At the MS-PBEl level, RuC (P-6m2, no. 187) shows a cell volume per atom of 9.8 Å^3/atom.
According to PBEsol, YCu4In (F-43m) has a cell volume per atom of 15.1 Å^3/atom.
At the r²SCAN+D3(BJ) level, CsKCAs2 (C2/m) (4 + 4 superlattice) shows a cell volume per atom of 35.4 Å^3/atom.
According to r2SCAN, LaYFe2C4 (P1, no. 1) (superlattice with a 1 + 1 repeat) (remark: doubtful) has a cell volume per atom of 13.1 Å^3/atom.
According to PET-OMat-S (machine-learned potential), LaPdGaN (P4/nmm) has a cell volume per atom of 17.9 Å^3/atom.
According to PBEsol, CoNiInSb (Pmn2_1, no. 31) has a cell volume per atom of 16.6 Å^3/atom.
At the r2SCAN level, CrV2C (Cmcm, no. 63) shows a cell volume per atom of 10.3 Å^3/atom.
According to PBEsol, SnSiO4 (Cmmm) has a cell volume per atom of 10.0 Å^3/atom.
According to HSE06, Zr8NiPtAlGa (P4, no. 75) (superlattice with a 2 + 2 repeat) has a cell volume per atom of 20.0 Å^3/atom.
According to PBEsol, Mo2RhCu5 (Amm2) has a cell volume per atom of 12.8 Å^3/atom.
At the PET-MAD-S 1.6 (machine-learned potential) level, ZrHfSi2 (Pmn2_1, no. 31) shows a cell volume per atom of 17.3 Å^3/atom.
According to PET-MAD-S 1.6 (machine-learned potential), BaPbZn2Sb2F2 (P4mm, no. 99) (superlattice with a 1 + 1 repeat) has a cell volume per atom of 23.1 Å^3/atom.
According to PET-OMAD-S (machine-learned potential), RbAuC2 (P4_2/mmc, no. 131) has a cell volume per atom of 26.2 Å^3/atom.
At the PBEsol level, L12 FePt3 (Pm-3m) (remark: not the ground state) shows a cell volume per atom of 14.3 Å^3/atom. Measurements on it find a volume of 14.42 Å³/atom (diffraction).
At the r2SCAN level, MoWPt4Pd4 (P21/m) (2 + 2 superlattice) shows a cell volume per atom of 15.1 Å^3/atom.
At the LDA level, GaN shows a cell volume per atom of 11.5 Å^3/atom. Experimentally, it has a volume of 11.52 Å³/atom (diffraction).
At the r2SCAN level, Mg2Au4AlGa (P-6m2) (2 + 2 superlattice) shows a cell volume per atom of 17.9 Å^3/atom.
At the r²SCAN+rVV10 level, MnSeS (P3m1, no. 156) (superlattice with a 1 + 1 repeat) shows a cell volume per atom of 19.5 Å^3/atom.
According to PBEsol, MgAsP (I2_12_12_1, no. 24) (superlattice with a 1 + 1 repeat) has a cell volume per atom of 22.3 Å^3/atom.
According to MACE-MPA-0 (machine-learned potential), BaSrMg2Co2Ga4 (P4/mmm) (2 + 2 superlattice) has a cell volume per atom of 21.9 Å^3/atom.
According to PBEsol, In2Cu5Ir5 (P2/m, no. 10) (superlattice with a 1 + 1 repeat) has a cell volume per atom of 14.2 Å^3/atom.
According to PET-OMat-S (machine-learned potential), BaSrSn2N4 (P222_1, no. 17) (superlattice with a 2 + 2 repeat) has a cell volume per atom of 18.5 Å^3/atom.
At the PET-OMat-S (machine-learned potential) level, Fe2CoAl2Ga2 (Cmm2, no. 35) (superlattice with a 2 + 2 repeat) shows a cell volume per atom of 13.2 Å^3/atom.
At the HSE12s level, La2Lu2SiGeO (I4mm, no. 107) (superlattice with a 1 + 1 repeat) shows a cell volume per atom of 23.4 Å^3/atom.
At the PBEsol level, BaNiPdGa (P2_1/m, no. 11) (superlattice with a 2 + 2 repeat) shows a cell volume per atom of 21.9 Å^3/atom.
According to r2SCAN, In4AlBP2Bi4 (C222, no. 21) (superlattice with a 1 + 1 repeat) has a cell volume per atom of 29.7 Å^3/atom.
According to HSE06, Ir2Sn2SeS (Pc, no. 7) (superlattice with a 2 + 2 repeat) has a cell volume per atom of 19.3 Å^3/atom.
According to HSE06, AgLaPt2Al2 (P-3m1, no. 164) has a cell volume per atom of 19.3 Å^3/atom.
At the HSE06 level, ScAu (Pmma, no. 51) shows a cell volume per atom of 19.5 Å^3/atom. Experimentally, ScAu (Pm-3m) has a volume of 19.14 Å³/atom (diffraction).
At the SevenNet-l3i5 (machine-learned potential) level, In2Al2N3P (R3m) shows a cell volume per atom of 14.8 Å^3/atom.
At the PBEsol level, Ta2MoWN2 (P4mm) (1 + 1 superlattice) shows a cell volume per atom of 12.2 Å^3/atom.
At the PET-OMat-S (machine-learned potential) level, NbIr3 (P6_3/mmc, no. 194) shows a cell volume per atom of 15.2 Å^3/atom. Experimentally, NbIr3 (Pm-3m) has a volume of 14.72 Å³/atom (diffraction).